{"compound": "SnCaTeO₆", "space_group": "P312, No. 149", "method": "r²SCAN", "volume [Å³ per atom]": 13.4}
{"compound": "ThAl₂CaO₆", "space_group": "Pmc2₁, No. 26", "method": "HSE06", "calculated least direct gap [eV]": 6.62, "density [g/cm³]": 6.67, "energy above competing phases [meV/atom]": 46}
{"compound": "Ga₃Zn₂F₁₃", "space_group": "R-3m, No. 166", "method": "PBE", "net moment [μB per atom]": 0.00}
{"compound": "Co₂MnTi₂Sb₃", "space_group": "P3m1, No. 156", "method": "r²SCAN", "remark": "the magnetic order is undecided", "largest atomic moment [μB]": 4.06, "magnetisation [T]": 0.32, "size of the spin polarisation at Fermi level [%]": 87, "lead of parallel spins over the best other order [meV per magnetic atom]": 0.0}
{"compound": "Ca₂P₂S₆", "space_group": "P2₁/c, No. 14", "method": "r²SCAN", "bulk modulus [GPa]": 37}
{"compound": "cubic SrTiO3", "space_group": "Pm-3m", "method": "r²SCANh", "calculated least direct gap [eV]": 3.47, "density [g/cm³]": 5.15, "energy above competing phases [meV/atom]": -48, "experimental value": "smallest direct gap 3.75 eV (cubic perovskite), density 5.13 g/cm³ (specific gravity)"}
{"compound": "FeSr₂N₂", "space_group": "I4/mmm, No. 139", "method": "PBE", "volume [Å³ per atom]": 18.7}
{"compound": "Ta₃SBr₇", "space_group": "Cm, No. 8", "method": "r²SCAN+rVV10", "calculated band gap [eV]": 1.00}
{"compound": "TiSrN₂", "space_group": "P4/nmm, No. 129", "method": "r²SCAN", "energy given off on taking up O2 [eV per molecule]": 7.23, "mass that the first step takes up as O2 [%]": 22.8}
{"compound": "Rh₄TaHfB₄", "space_group": "P1, No. 1", "method": "r²SCAN", "energy of formation [eV per atom]": -0.72}
{"compound": "TlHg₂Gd", "space_group": "Fm-3m, No. 225", "method": "r²SCAN", "density [g/cm³]": 12.68, "cohesive energy [eV/atom]": 2.08, "states at Fermi level [per eV per atom]": 0.331}
{"compound": "TaAcO₄", "space_group": "I4₁/a, No. 88", "method": "HSE06 with spin-orbit coupling", "band gap with spin-orbit coupling in HSE06 [eV]": 6.53, "spin splitting at the valence edge in HSE06 [meV]": 0.000, "Rashba coefficient of the valence edge in HSE06 [eV Å]": 0.00, "spin splitting at the conduction edge in HSE06 [meV]": 0.000, "Rashba coefficient of the conduction edge in HSE06 [eV Å]": 0.00, "valley splitting of the valence edge in HSE06 [meV]": 0.000}
{"compound": "Ti₂CrTe₄", "space_group": "C2/m, No. 12", "method": "r²SCAN", "net moment [μB per atom]": 0.86}
{"compound": "Bi₂SeS₂", "space_group": "P3m1, No. 156", "method": "r²SCAN+D4", "energy of formation [eV per atom]": -0.43}
{"compound": "MoTi₃C₂Se₂", "space_group": "P3m1, No. 156", "method": "PBE", "shear modulus [GPa]": 90, "Young's modulus [GPa]": 227}
{"compound": "KCuZnF6", "space_group": "R-3m", "method": "r²SCAN", "energy of formation [eV per atom]": -2.30}
{"compound": "Ba2SbCl", "space_group": "Pnma", "system": "gap: HSE06, wavelength: 589, thickness: 500", "method": "an independent-particle absorption spectrum (r²SCAN+rVV10, shifted to HSE06's gap)", "calculated height of the onset of absorption above the band gap [eV]": 0.01, "spread of the onset of absorption between polarisations [eV]": 0.79, "absorption coefficient at 589 nm [per μm]": 5.06, "limiting solar efficiency of a film 500 nm thick [%]": 32.4, "refractive index at 589 nm": 3.04, "birefringence at 589 nm": 0.599}
{"compound": "CdTcI2Cl4", "space_group": "P-1", "method": "HSE06", "calculated least direct gap [eV]": 0.99}
{"compound": "PdMgLa", "space_group": "P-62m, No. 189", "method": "PBE", "calculated band gap [eV]": 0.00}
{"compound": "WCrF₆", "space_group": "Fm-3m, No. 225", "method": "r²SCAN+U", "density [g/cm³]": 4.66}
{"compound": "quartz-type boron phosphate", "space_group": "P3₁21, No. 152", "method": "PBE", "net moment [μB per atom]": 0.00}
{"compound": "Al₂CuOs₂Hf₂", "space_group": "I4mm, No. 107", "method": "r²SCAN", "density [g/cm³]": 12.83, "cohesive energy [eV/atom]": 6.20, "states at Fermi level [per eV per atom]": 0.48}
{"compound": "Hf₃O₄S₂", "space_group": "P-3m1, No. 164", "method": "r²SCAN+rVV10", "net moment [μB per atom]": 0.00}
{"compound": "Ca3Br2F4", "space_group": "I4/mmm", "method": "HSE06", "energy of formation [eV per atom]": -3.47}
{"compound": "alpha-germanium monotelluride", "space_group": "R3m, No. 160", "method": "r²SCAN", "volume [Å³ per atom]": 28.0, "experimental value": "GeTe (Fm-3m): volume 27.27 Å³/atom (diffraction)"}
{"compound": "Hg₂CsCl₃", "space_group": "P4/mmm, No. 123", "method": "r²SCAN+rVV10", "energy of formation [eV per atom]": -1.15}
{"compound": "ScCdCsS₃", "space_group": "R3m, No. 160", "method": "HSE06", "calculated band gap [eV]": 2.76}
{"compound": "ZrFe2H4", "space_group": "I41/a", "method": "r²SCAN", "volume [Å³ per atom]": 8.0}
{"compound": "PrPd3Te4", "space_group": "Pm-3n", "method": "r²SCAN", "density [g/cm³]": 7.49, "energy above competing phases [meV/atom]": 108, "states at Fermi level [per eV per atom]": 0.34}
{"compound": "Mn2NiHg2", "space_group": "I4/mmm", "method": "r²SCAN", "volume [Å³ per atom]": 16.9}
{"compound": "In₂MgTe₂I₂", "space_group": "P3m1, No. 156", "method": "HSE06", "calculated band gap [eV]": 2.06}
{"compound": "Li₄Br₃Cl", "space_group": "R-3m, No. 166", "method": "r²SCANh", "calculated band gap [eV]": 6.52}